Relaxed structures from a DFT study of As on O's site in HfSiO4 (I41/amd)

They can include metastable forms and reference structures, such as a clean host or a free molecule. Learned potentials proposed many of the starting structures, and made any amorphous part.

A periodic cell (AsHf16O63Si16, charge +7), relaxed in r2SCAN with forces of up to 0.31 eV/Å left:
96
Lattice="6.5812 -6.5812 5.9708 6.5812 6.5812 5.9708 -6.5812 -6.5812 5.9708" pbc="T T T"
O -1.189 -1.285 2.51
O 1.236 -1.719 2.633
Si 0.025 -1.585 3.701
Hf 3.318 1.633 3.727
O 3.365 -2.917 4.131
O 3.303 -0.454 4.114
O -0.124 -2.857 4.686
O 0.004 -0.424 4.819
Hf -0.036 -4.944 5.166
Si 3.291 -1.673 5.191
O 2.069 -4.876 5.52
O -4.466 -4.954 5.621
O -2.048 -4.926 5.644
O 4.534 1.602 5.613
O 2.108 1.692 5.663
O 4.624 -5.087 6.046
O 2.048 -1.665 6.243
O 4.497 -1.684 6.285
O 6.624 -6.416 6.59
Hf -0.015 -1.651 6.62
Si -3.262 -4.936 6.733
Si 3.103 -4.788 6.693
Hf 6.583 -1.565 6.681
Si 3.344 1.629 6.711
Hf 6.886 4.663 6.744
O 0.056 -6.129 7.109
O 0.03 -3.681 7.12
O 6.624 0.436 7.061
O 6.737 -3.663 7.158
O 6.469 2.801 7.172
As 5.046 -6.374 7.296
O 3.264 -6.198 7.694
O -3.223 -6.172 7.781
O -3.34 -3.724 7.815
O 3.136 -3.703 7.835
O 3.252 0.434 7.794
O 3.425 2.848 7.793
Hf -3.218 -8.213 8.217
Si -0.004 -4.92 8.175
Hf 3.315 -1.598 8.155
Si 6.556 1.557 8.212
Hf 3.122 -8.403 8.291
O 5.361 -1.488 8.522
O -1.206 -8.182 8.611
Si 6.691 -4.255 8.637
O -1.25 -1.678 8.599
O 1.244 -1.667 8.616
O 7.806 -1.586 8.575
O 1.176 -8.232 8.652
O 5.306 -5.227 8.686
O 7.819 -5.144 9.309
O 1.202 -4.897 9.282
O -1.189 -4.809 9.276
O 5.375 1.496 9.311
O 7.779 1.599 9.253
Si -0.007 -2.164 9.396
Hf 9.818 1.644 9.534
Si 6.555 -1.626 9.589
Si -0.044 -8.172 9.715
Hf 3.204 -4.894 9.74
Hf 3.333 1.589 9.718
O 3.279 -7.015 10.048
O 6.424 -3.262 10.006
O 3.296 -9.449 10.102
O 3.405 -2.868 10.071
O 3.321 -0.439 10.104
O 9.837 -0.369 10.096
O 9.928 -2.838 10.152
O -0.033 -9.364 10.804
O -0.015 -6.961 10.756
O 0.028 -2.781 10.835
O 6.617 -0.648 10.85
Hf 0.162 -11.286 11.163
Si 3.295 -8.202 11.177
Hf -0.016 -4.995 11.191
Si 3.42 -1.663 11.151
Si 9.837 -1.583 11.162
Hf 6.698 -5.058 11.361
O 4.555 -4.956 11.472
O 2.095 -4.871 11.581
O 2.068 -8.2 12.234
O 4.508 -8.212 12.25
O 2.186 -1.682 12.227
O 4.607 -1.702 12.249
O 8.676 -1.739 12.301
O 11.155 -1.331 12.255
Si 3.365 -4.927 12.611
Hf 6.585 -1.582 12.778
O 6.566 -3.732 13.087
O 6.588 -6.17 13.152
O 3.352 -6.137 13.7
O 3.36 -3.722 13.713
Hf 3.258 -8.223 14.129
Si 6.566 -4.939 14.226
O 7.81 -4.892 15.286
O 5.414 -4.992 15.403

A periodic cell (AsHf16O63Si16, charge +6, atomic moments summing to 0.9 μB), relaxed in r2SCAN with forces of up to 0.26 eV/Å left:
96
Lattice="6.5812 -6.5812 5.9708 6.5812 6.5812 5.9708 -6.5812 -6.5812 5.9708" pbc="T T T"
O -1.146 -1.56 2.573
O 1.273 -1.733 2.65
Si 0.045 -1.665 3.718
Hf 3.299 1.628 3.72
O 3.378 -2.913 4.136
O 3.316 -0.455 4.109
O -0.042 -2.899 4.756
O 0.009 -0.464 4.809
Hf -0.034 -4.963 5.174
Si 3.306 -1.668 5.193
O 2.047 -4.845 5.504
O -4.454 -4.914 5.599
O -2.043 -4.925 5.644
O 4.517 1.62 5.613
O 2.088 1.663 5.655
O 4.572 -5.016 6.021
O 2.065 -1.643 6.247
O 4.512 -1.669 6.286
O 6.629 -6.426 6.428
Hf 0.003 -1.665 6.628
Si -3.264 -4.934 6.723
Si 3.05 -4.77 6.71
Hf 6.595 -1.573 6.671
Si 3.323 1.631 6.706
Hf 6.842 4.669 6.787
O 0.045 -6.13 7.123
O 6.597 0.418 7.059
O 6.509 2.768 7.142
O 0.023 -3.678 7.159
O 6.738 -3.662 7.17
As 5.052 -6.292 7.262
O 3.094 -6.118 7.712
O -3.24 -6.172 7.768
O -3.337 -3.724 7.803
O 3.105 -3.651 7.823
O 3.264 0.437 7.794
O 3.378 2.845 7.791
Hf 3.193 -8.368 8.249
Hf -3.212 -8.221 8.209
Si -0.019 -4.925 8.194
Hf 3.327 -1.59 8.17
Si 6.563 1.547 8.204
O 5.372 -1.505 8.534
O -1.187 -8.189 8.611
O 1.209 -8.235 8.638
O -1.245 -1.682 8.613
O 1.249 -1.638 8.625
O 7.815 -1.551 8.559
Si 6.675 -4.204 8.671
O 5.269 -5.081 8.805
O 7.788 1.574 9.239
O 7.8 -5.137 9.294
O 1.176 -4.859 9.309
O -1.214 -4.841 9.284
O 5.381 1.519 9.304
Si 0.006 -2.143 9.414
Si 6.579 -1.595 9.593
Hf 9.823 1.638 9.556
Si -0.009 -8.17 9.701
Hf 3.199 -4.892 9.724
Hf 3.336 1.609 9.706
O 3.312 -7.01 10.036
O 3.311 -9.443 10.085
O 6.503 -3.207 10.057
O 3.393 -2.861 10.081
O 9.881 -2.852 10.115
O 3.319 -0.429 10.118
O 9.856 -0.38 10.111
O 0.006 -6.959 10.746
O -0.016 -9.356 10.798
O 0.03 -2.773 10.847
O 6.62 -0.612 10.849
Hf 0.169 -11.289 11.139
Si 3.314 -8.202 11.159
Hf -0.023 -4.988 11.196
Si 3.4 -1.66 11.166
Si 9.839 -1.618 11.158
Hf 6.67 -5.087 11.333
O 4.55 -4.954 11.488
O 2.094 -4.895 11.585
O 2.085 -8.197 12.219
O 4.521 -8.22 12.245
O 2.172 -1.699 12.247
O 4.606 -1.696 12.248
O 8.653 -1.746 12.278
O 11.114 -1.464 12.254
Si 3.357 -4.933 12.619
Hf 6.598 -1.591 12.777
O 6.58 -6.178 13.137
O 6.564 -3.741 13.074
O 3.359 -6.144 13.708
O 3.361 -3.732 13.725
Hf 3.268 -8.226 14.126
Si 6.566 -4.944 14.209
O 7.807 -4.911 15.273
O 5.416 -4.99 15.387

A periodic cell (AsHf16O63Si16, charge +3), relaxed in r2SCAN with forces of up to 0.25 eV/Å left:
96
Lattice="6.5812 -6.5812 5.9708 6.5812 6.5812 5.9708 -6.5812 -6.5812 5.9708" pbc="T T T"
O 1.15 -1.582 2.551
O -1.266 -1.362 2.722
Hf 3.299 1.637 3.717
Si 0.059 -1.563 3.751
O 3.277 -0.455 4.134
O 3.302 -2.899 4.151
O -0.009 -2.822 4.751
O 0.048 -0.352 4.811
Hf -0.005 -4.908 5.225
Si 3.302 -1.67 5.22
O -4.524 -5.004 5.642
O 2.146 -4.966 5.64
O -2.079 -4.92 5.628
O 2.088 1.643 5.644
O 4.518 1.62 5.616
O 4.677 -4.968 5.741
O 2.086 -1.67 6.295
O 4.523 -1.7 6.301
Hf 6.7 4.643 6.502
Si -3.291 -4.943 6.715
Si 3.351 -4.87 6.681
Hf 0.007 -1.617 6.707
Hf 6.604 -1.638 6.715
Si 3.309 1.601 6.702
O 0.015 -6.122 7.095
O 6.659 -3.776 7.077
O 0.029 -3.696 7.109
O 6.577 0.378 7.137
O 6.562 2.769 7.118
As 5.548 -6.473 7.495
O 3.719 -6.226 7.674
O -3.304 -6.156 7.798
O 3.275 -3.777 7.843
O -3.295 -3.724 7.781
O 3.332 0.399 7.788
O 3.303 2.804 7.812
Hf 3.175 -8.382 8.218
Hf -3.272 -8.221 8.212
Si 0.017 -4.918 8.187
Hf 3.302 -1.646 8.198
Si 6.586 1.573 8.225
Si 6.485 -4.599 8.436
O -1.227 -8.204 8.608
O 1.197 -8.188 8.604
O 5.39 -1.712 8.631
O -1.207 -1.63 8.599
O 1.237 -1.597 8.584
O 7.81 -1.649 8.615
O 1.254 -5.005 9.246
O -1.199 -4.943 9.269
O 7.773 -4.873 9.328
O 5.371 1.648 9.29
O 7.799 1.633 9.299
O 5.307 -4.513 9.522
Si 0.023 -1.619 9.648
Si -0.023 -8.202 9.678
Si 6.61 -1.611 9.712
Hf 3.329 1.612 9.702
Hf 9.855 1.609 9.664
Hf 3.247 -4.862 9.849
O 3.293 -9.436 10.098
O 3.247 -6.986 10.073
O 9.852 -2.881 10.087
O 3.227 -2.832 10.128
O 3.339 -0.42 10.097
O 9.942 -0.439 10.16
O 0.023 -9.427 10.738
O 0.067 -2.916 10.664
O -0.013 -7.024 10.783
O 6.682 -2.788 10.838
O 0.038 -0.438 10.78
O 6.579 -0.377 10.764
Hf 0.091 -11.428 11.024
Hf -0.025 -5.016 11.149
Si 3.292 -8.195 11.175
Si 9.89 -1.696 11.193
Si 3.329 -1.615 11.185
Hf 6.592 -4.864 11.293
O 2.04 -4.922 11.634
O 4.478 -4.96 11.682
O 4.516 -8.191 12.244
O 2.077 -8.225 12.255
O 11.101 -1.884 12.275
O 2.108 -1.625 12.255
O 4.526 -1.642 12.27
O 8.69 -1.611 12.304
Si 3.252 -4.944 12.73
Hf 6.58 -1.598 12.661
O 6.581 -6.131 13.103
O 6.587 -3.68 13.115
O 3.244 -6.159 13.803
O 3.243 -3.715 13.784
Hf 3.301 -8.247 14.17
Si 6.58 -4.915 14.159
O 7.818 -4.909 15.22
O 5.374 -4.917 15.25

A periodic cell (AsHf16O63Si16, charge +3), relaxed in r2SCAN with forces of up to 0.40 eV/Å left:
96
Lattice="6.5812 -6.5812 5.9708 6.5812 6.5812 5.9708 -6.5812 -6.5812 5.9708" pbc="T T T"
O 1.295 -1.681 2.636
O -1.107 -1.821 2.652
Si 0.104 -1.732 3.742
Hf 3.3 1.621 3.735
O 3.358 -2.905 4.149
O 3.316 -0.452 4.134
O 0.082 -2.929 4.821
O 0.007 -0.501 4.819
Hf -0.022 -4.952 5.214
Si 3.314 -1.667 5.216
O 2.109 -4.863 5.505
O -2.083 -4.907 5.635
O 4.494 1.668 5.628
O -4.536 -4.979 5.662
O 2.067 1.66 5.663
O 4.619 -5.139 6.093
O 4.529 -1.658 6.291
O 2.084 -1.623 6.287
Si -3.295 -4.943 6.725
Hf 6.613 -1.57 6.66
Si 3.299 1.683 6.728
Hf 6.763 4.732 6.663
Si 3.092 -4.877 6.768
Hf 0.031 -1.685 6.753
O -0.026 -6.124 7.14
O 0.021 -3.723 7.124
O 6.548 0.432 7.072
O 6.601 2.797 7.108
O 6.713 -3.669 7.194
As 5.251 -6.405 7.564
O -3.24 -6.174 7.779
O 2.698 -6.03 7.832
O -3.343 -3.726 7.802
O 3.199 -3.645 7.8
O 3.281 0.469 7.804
O 3.32 2.894 7.806
Hf -3.224 -8.223 8.211
Hf 3.297 -8.197 8.22
Si -0.038 -4.907 8.223
Hf 3.295 -1.586 8.19
Si 6.557 1.589 8.194
O -1.177 -8.226 8.636
O 1.235 -8.245 8.648
O 1.234 -1.593 8.635
O 5.379 -1.513 8.551
O 7.839 -1.52 8.556
Si 6.676 -4.181 8.701
O -1.19 -1.632 8.657
O 5.295 -5.049 8.989
O 7.781 1.558 9.244
O 7.807 -5.133 9.3
O -1.257 -4.925 9.285
O 5.375 1.595 9.302
O 1.118 -4.838 9.362
Si 6.604 -1.571 9.593
Hf 9.812 1.636 9.584
Si 0.023 -8.226 9.723
Hf 3.135 -4.896 9.7
Si 0.033 -1.591 9.728
Hf 3.299 1.666 9.696
O 3.312 -9.424 10.105
O 3.38 -6.989 10.076
O 6.566 -3.174 10.09
O 9.842 -2.858 10.091
O 3.369 -2.847 10.092
O 3.343 -0.406 10.122
O 9.914 -0.401 10.12
O -0.001 -9.433 10.807
O 0.023 -6.994 10.761
O 0.06 -2.845 10.779
O 6.628 -0.589 10.852
O 0.067 -0.394 10.855
Hf 0.062 -11.458 11.167
Si 3.345 -8.204 11.179
Hf -0.035 -4.941 11.179
Si 3.396 -1.637 11.176
Si 9.895 -1.647 11.173
Hf 6.633 -5.125 11.323
O 4.545 -4.933 11.529
O 2.086 -4.934 11.59
O 2.11 -8.182 12.232
O 4.617 -1.694 12.25
O 11.161 -1.674 12.228
O 4.552 -8.243 12.276
O 8.677 -1.684 12.264
O 2.178 -1.65 12.265
Si 3.336 -4.935 12.632
Hf 6.631 -1.57 12.812
O 6.569 -3.709 13.041
O 6.563 -6.146 13.152
O 3.351 -6.145 13.723
O 3.315 -3.727 13.729
Hf 3.337 -8.227 14.152
Si 6.557 -4.884 14.2
O 5.361 -4.898 15.329
O 7.786 -4.867 15.264

A periodic cell (AsHf16O63Si16, charge +3), relaxed in r2SCAN with forces of up to 0.24 eV/Å left:
96
Lattice="6.5812 -6.5812 5.9708 6.5812 6.5812 5.9708 -6.5812 -6.5812 5.9708" pbc="T T T"
O 1.17 -1.676 2.62
O -1.264 -2.048 2.728
Si -0.027 -1.751 3.73
Hf 3.378 1.629 3.742
O 3.188 -2.848 4.094
O 3.277 -0.43 4.136
O -0.053 -0.47 4.745
O 0.064 -2.897 4.873
Si 3.245 -1.654 5.203
Hf -0.032 -4.922 5.252
O 4.433 -4.707 5.484
O -2.111 -4.932 5.634
O 2.106 1.61 5.642
O -4.579 -4.999 5.702
O 2.023 -5.008 5.687
O 4.55 1.613 5.667
O 4.477 -1.679 6.263
O 2.049 -1.636 6.312
Si 3.296 -4.823 6.631
Hf 6.544 -1.578 6.593
Si -3.319 -4.948 6.732
Hf -0.007 -1.672 6.746
Si 3.316 1.604 6.724
Hf 6.612 4.702 6.744
O -0.035 -6.141 7.145
O 6.684 -3.573 7.124
O 6.608 2.747 7.113
O 0.001 -3.71 7.161
O 6.658 0.374 7.155
O 3.727 -6.134 7.64
As 5.663 -6.037 7.565
O -3.242 -6.165 7.807
O -3.277 -3.714 7.795
O 3.254 -3.729 7.814
O 3.286 0.407 7.81
O 3.274 2.812 7.812
Hf 3.298 -8.369 8.224
Hf -3.306 -8.229 8.21
Si 0.028 -4.927 8.219
Hf 3.231 -1.618 8.203
Si 6.58 1.571 8.241
O -1.217 -8.225 8.615
O 1.222 -8.176 8.614
O 5.324 -1.508 8.565
Si 6.901 -3.769 8.721
O 7.72 -1.987 8.659
O -1.212 -1.61 8.655
O 1.2 -1.595 8.663
O 5.512 -4.887 9.021
O 1.29 -5.004 9.241
O -1.152 -4.913 9.325
O 7.913 -4.878 9.282
O 5.358 1.57 9.305
O 7.784 1.601 9.32
Hf 9.863 1.658 9.636
Si -0.001 -8.194 9.681
Hf 3.28 -4.894 9.731
Si 6.471 -1.554 9.68
Hf 3.268 1.618 9.733
Si -0.004 -1.593 9.76
O 3.355 -7.017 10.037
O 3.192 -9.461 10.145
O 3.319 -2.865 10.109
O 9.906 -2.875 10.123
O 3.277 -0.439 10.131
O 9.841 -0.44 10.108
O 6.429 -3.093 10.321
O -0.01 -6.978 10.749
O 0.006 -9.399 10.75
O 0.042 -2.877 10.777
O 6.614 -0.509 10.849
O -0.037 -0.418 10.911
Hf -0.036 -11.427 11.163
Si 3.282 -8.206 11.184
Hf 6.655 -5.097 11.246
Hf 0.033 -4.949 11.189
Si 3.305 -1.654 11.203
Si 9.875 -1.658 11.196
O 4.549 -4.964 11.538
O 2.119 -4.943 11.571
O 4.557 -1.684 12.239
O 4.514 -8.232 12.261
O 2.076 -8.148 12.28
O 2.091 -1.662 12.291
O 8.652 -1.677 12.282
O 11.101 -1.696 12.289
Si 3.338 -4.953 12.656
Hf 6.582 -1.594 12.79
O 6.616 -3.713 13.017
O 6.604 -6.152 13.084
O 3.312 -6.164 13.744
O 3.315 -3.73 13.727
Si 6.599 -4.909 14.15
Hf 3.352 -8.239 14.17
O 5.372 -4.916 15.21
O 7.791 -4.923 15.254

A periodic cell (AsHf42O167Si42, charge +3), relaxed in r2SCAN with forces of up to 0.15 eV/Å left:
252
Lattice="-13.1625 0 5.9708 -6.5812 -13.1625 0 3.2906 3.2906 14.927" pbc="T T T"
O -4.51 -8.187 0.358
Si -3.301 -4.997 0.739
O -6.506 -10.116 1.168
O -9.419 -12.706 1.647
As -7.487 -12.629 1.585
O -3.311 -6.201 1.832
O -3.332 -3.79 1.839
Si -6.578 -4.901 2.244
Hf -3.299 -1.795 2.241
O -7.831 -8.038 2.593
O -5.436 -8.531 2.703
O -1.261 -2.035 2.735
O -5.353 -1.618 2.651
Si -6.285 -10.348 2.758
O -7.648 -11.485 3.045
O -11.893 -11.573 3.266
O -5.376 -4.96 3.339
O -7.794 -4.942 3.324
Si -6.685 -8.103 3.711
Hf -9.88 -4.916 3.735
Si -6.577 -1.631 3.727
Hf -9.908 -11.462 3.761
Hf -3.301 -4.977 3.755
O -9.826 -9.429 4.136
O -3.355 -7.057 4.133
O -9.873 -7.002 4.142
O -3.233 -0.429 4.052
O -9.871 -2.856 4.16
O -3.366 -2.883 4.155
O -6.754 -9.656 4.326
O -0.035 -0.468 4.743
O -13.136 -9.477 4.795
O -13.161 -7.05 4.811
O -6.569 -2.852 4.803
O -6.578 -0.42 4.811
O -6.555 -7.062 4.883
Hf -13.189 -11.533 5.24
Si -9.841 -8.213 5.227
Hf -13.161 -5.002 5.199
Hf -6.586 -4.89 5.233
Si -9.867 -1.641 5.24
Si -3.284 -1.626 5.192
Hf -6.506 -11.676 5.288
O -15.27 -11.521 5.637
O -11.05 -11.505 5.603
O -8.619 -11.532 5.552
O -11.088 -4.955 5.636
O -4.522 -4.961 5.644
O -2.09 -4.956 5.631
O -8.651 -4.938 5.641
O -17.745 -11.555 5.711
O -15.232 -8.256 6.305
O -4.56 -8.294 6.284
O -11.054 -8.24 6.304
O -8.591 -8.243 6.272
O -11.088 -1.655 6.324
O -8.648 -1.648 6.315
O -4.494 -1.589 6.278
O -2.057 -1.646 6.263
Si -16.48 -11.539 6.732
Si -9.821 -11.513 6.686
Hf -13.144 -8.271 6.7
Si -9.873 -4.948 6.719
Si -3.301 -4.943 6.719
Hf -13.125 -1.913 6.75
Hf -6.57 -1.631 6.715
Hf -6.572 -8.153 6.849
O -6.564 -10.297 7.048
O -13.145 -10.322 7.118
O -13.162 -6.245 7.136
O -13.15 -3.867 7.115
O -6.579 -3.701 7.119
O -6.566 0.432 7.121
O 0.023 0.427 7.124
O -6.589 -6.124 7.156
O -16.44 -10.31 7.798
O -9.816 -10.295 7.759
O -9.859 -6.172 7.79
O -3.313 -6.16 7.794
O -9.886 -3.732 7.8
O -3.293 -3.713 7.781
O -9.848 0.411 7.813
O -3.236 0.437 7.76
Si -13.119 -11.525 8.211
Si -6.552 -11.486 8.194
Hf -16.391 -8.262 8.211
Hf -9.879 -8.232 8.219
Hf -3.266 -8.23 8.221
Si -13.172 -5.057 8.233
Si -6.589 -4.895 8.222
Hf -9.853 -1.661 8.223
Hf -3.283 -1.636 8.192
O -14.369 -8.266 8.624
O -11.939 -8.266 8.622
O -7.785 -8.222 8.639
O -5.364 -8.215 8.644
O -11.976 -1.704 8.607
O -7.788 -1.639 8.624
O -5.356 -1.628 8.607
O -1.209 -1.647 8.611
O -14.33 -11.521 9.292
O -11.898 -11.516 9.274
O -18.411 -11.437 9.287
O -14.396 -5.01 9.295
O -11.955 -4.99 9.297
O -7.809 -4.909 9.291
O -5.372 -4.91 9.287
O -1.187 1.679 9.265
O 1.239 1.681 9.281
Hf -16.356 -11.549 9.722
Hf -9.836 -11.512 9.689
Si -13.151 -8.261 9.706
Si -6.577 -8.218 9.732
Hf -9.881 -4.943 9.71
Hf -3.3 -4.919 9.687
Si -13.18 -1.763 9.707
Si -6.566 -1.63 9.698
Si 0.001 -1.641 9.705
O -16.422 -9.476 10.128
O -9.863 -9.442 10.105
O -9.876 -7.016 10.111
O -3.28 -6.996 10.113
O -9.889 -2.866 10.117
O -3.293 -2.842 10.103
O -9.881 -0.442 10.118
O -3.272 -0.411 10.091
O -13.159 -9.466 10.791
O -6.577 -9.434 10.8
O -13.168 -7.043 10.781
O -6.586 -6.993 10.785
O -13.091 -2.91 10.844
O -6.573 -2.842 10.777
O -6.567 -0.414 10.778
O 0.013 -0.415 10.776
Si -16.477 -8.26 11.205
Si -9.881 -8.229 11.194
Si -3.277 -8.213 11.188
Hf -13.163 -4.982 11.215
Hf -6.605 -4.902 11.187
Si -9.877 -1.656 11.205
Si -3.287 -1.621 11.179
Hf -6.54 1.64 11.214
Hf 0.026 1.65 11.206
O -17.645 -11.551 11.639
O -15.21 -11.535 11.619
O -11.101 -4.955 11.613
O -8.676 -4.919 11.598
O -4.527 -4.907 11.587
O -2.082 -4.898 11.588
O -4.478 1.655 11.607
O -2.042 1.669 11.603
O 2.086 1.69 11.653
O -15.263 -8.219 12.284
O -11.098 -8.235 12.273
O -8.668 -8.22 12.279
O -4.499 -8.213 12.259
O -11.094 -1.627 12.284
O -8.657 -1.645 12.276
O -4.5 -1.603 12.266
O -2.072 -1.613 12.263
Si -3.305 -4.875 12.64
Hf -13.17 -8.242 12.69
Hf -6.603 -8.193 12.654
Si -9.883 -4.933 12.688
Hf -13.154 -1.711 12.716
Hf -6.58 -1.625 12.681
Hf -0.001 -1.646 12.685
Si -9.834 1.636 12.714
Si -3.26 1.673 12.68
O -13.16 -10.3 13.115
O -6.538 -10.269 13.146
O -13.173 -6.173 13.102
O -6.66 -6.111 13.064
O -13.177 -3.746 13.123
O -6.594 -3.686 13.091
O -6.568 0.439 13.112
O 0.006 0.439 13.107
O -3.296 -6.074 13.737
O -3.306 -3.659 13.727
O -16.429 -10.298 13.775
O -9.853 -10.283 13.77
O -9.876 -6.148 13.771
O -9.887 -3.716 13.767
O -9.846 0.429 13.795
O -3.258 0.463 13.77
Hf -3.324 -8.108 14.141
Hf -9.9 -8.216 14.18
Si -13.176 -4.965 14.192
Si -6.62 -4.908 14.155
Hf -9.864 -1.641 14.19
Hf -3.286 -1.58 14.158
Si 0.026 1.65 14.191
Si -6.578 1.65 14.199
O -5.422 -7.953 14.465
O -7.831 -8.257 14.63
O -14.376 -8.228 14.602
O -11.952 -8.222 14.598
O -11.945 -1.652 14.595
O -1.217 -1.655 14.581
O -7.791 -1.621 14.592
O -5.349 -1.626 14.604
O -5.394 -4.922 15.226
O -14.392 -4.955 15.263
O -11.96 -4.951 15.268
O -7.815 -4.917 15.259
O 1.246 1.561 15.287
O -7.789 1.652 15.289
O -5.357 1.654 15.27
O -1.177 1.673 15.294
Hf -3.323 -4.81 15.548
Si -6.569 -8.089 15.594
Si -13.161 -8.222 15.684
Hf -9.899 -4.93 15.666
Si -6.578 -1.612 15.67
Hf -9.854 1.654 15.705
Hf -3.296 1.672 15.67
O -16.438 -9.428 16.083
O -9.894 -9.437 16.087
O -9.873 -7.002 16.095
O -9.874 -2.858 16.086
O -3.24 -2.829 16.093
O -9.874 -0.415 16.112
O -3.277 -0.398 16.094
O -6.599 -2.834 16.747
O -13.153 -9.433 16.772
O -13.161 -7.01 16.768
O -6.615 -7.001 16.778
O -13.169 -2.855 16.757
O -6.581 -0.41 16.767
Hf -6.633 -4.87 17.14
Si -9.872 -8.223 17.162
Hf -13.173 -4.933 17.169
Si -9.875 -1.646 17.17
Hf -6.583 1.659 17.187
O -11.101 -4.95 17.583
O -8.662 -4.939 17.577
O -8.655 1.705 17.637
O -4.503 1.656 17.584
O -15.238 -8.215 18.261
O -11.064 -8.218 18.268
O -11.088 -1.661 18.257
O -8.659 -1.665 18.252
Si -9.882 -4.964 18.649
Hf -13.164 -8.227 18.662
Si -9.871 1.699 18.727
O -13.202 -6.161 19.091
O -13.164 -3.725 19.075
O -6.577 2.872 19.095
O -9.852 0.412 19.745
O -9.903 2.881 19.883
Si -13.173 -4.937 20.161
O -11.942 -1.679 20.578

A periodic cell (AsHf16O63Si16, charge +4, atomic moments summing to 0.7 μB), relaxed in r2SCAN with forces of up to 0.24 eV/Å left:
96
Lattice="6.5812 -6.5812 5.9708 6.5812 6.5812 5.9708 -6.5812 -6.5812 5.9708" pbc="T T T"
O 1.18 -1.657 2.611
O -1.246 -1.796 2.681
Si 0.003 -1.739 3.735
Hf 3.384 1.515 3.835
O 3.203 -2.893 4.121
O 3.296 -0.491 4.157
O 0.029 -2.93 4.824
O 0.019 -0.514 4.804
Si 3.256 -1.711 5.229
Hf -0.042 -4.941 5.258
O 4.506 -4.797 5.542
O -4.618 -5.066 5.644
O 2.091 1.582 5.635
O 2.05 -5.007 5.667
O -2.155 -4.831 5.707
O 4.528 1.595 5.673
O 2.065 -1.683 6.332
O 4.487 -1.728 6.282
Hf 6.53 -1.577 6.613
Si -3.411 -4.97 6.723
Si 3.306 -4.867 6.65
Hf 0.02 -1.655 6.731
Si 3.288 1.593 6.733
Hf 6.601 4.729 6.723
O -0.051 -6.127 7.14
O 0.014 -3.702 7.145
O 6.621 0.402 7.129
O 6.578 2.782 7.147
O 6.757 -3.62 7.227
O 3.682 -6.185 7.645
O -3.218 -6.134 7.826
As 5.625 -5.872 7.789
O 3.269 -3.767 7.833
O 3.276 0.397 7.817
O 3.288 2.812 7.809
Hf 3.27 -8.352 8.206
Hf -3.302 -8.24 8.206
Si 0 -4.909 8.216
Hf 3.263 -1.643 8.221
Si 6.567 1.575 8.247
O -1.224 -8.238 8.621
O 1.208 -8.176 8.615
Si 7.717 -3.591 8.553
O 7.834 -1.79 8.587
O 5.357 -1.496 8.552
O -1.196 -1.63 8.654
O 1.217 -1.573 8.668
O 5.302 -5.2 9.339
O 7.899 -5.058 9.253
O 1.231 -5.001 9.268
O -1.21 -4.857 9.298
O 5.352 1.58 9.329
O 7.777 1.555 9.323
Si 6.512 -1.608 9.643
Si -0.011 -8.183 9.687
Hf 3.277 1.618 9.709
Hf 9.847 1.647 9.665
Hf 3.236 -4.909 9.782
Si 0.014 -1.589 9.758
O 3.218 -9.465 10.122
O 3.287 -7.023 10.052
O 6.74 -3.16 10.119
O 3.317 -2.851 10.113
O 9.81 -2.904 10.074
O 9.894 -0.453 10.106
O 3.314 -0.422 10.141
O 0.016 -9.395 10.763
O -0.056 -6.972 10.754
O 0.051 -2.861 10.787
O 6.586 -0.571 10.843
O -0.046 -0.399 10.901
Hf -0.009 -11.422 11.011
Hf 6.606 -5.083 11.132
Si 3.269 -8.215 11.172
Hf 0.017 -4.939 11.2
Si 9.868 -1.691 11.18
Si 3.309 -1.641 11.207
O 2.08 -4.921 11.608
O 4.521 -4.908 11.593
O 4.498 -8.259 12.272
O 2.065 -8.13 12.256
O 11.101 -1.752 12.257
O 4.547 -1.698 12.259
O 8.652 -1.669 12.277
O 2.085 -1.628 12.287
Si 3.308 -4.903 12.676
Hf 6.579 -1.586 12.786
O 6.608 -3.689 12.948
O 6.57 -6.148 13.055
O 2.81 -10.277 13.776
O 3.308 -6.124 13.757
O 3.262 -3.708 13.763
Hf 3.407 -8.108 14.138
Si 6.577 -4.885 14.072
O 5.367 -4.879 15.172
O 7.772 -4.882 15.197
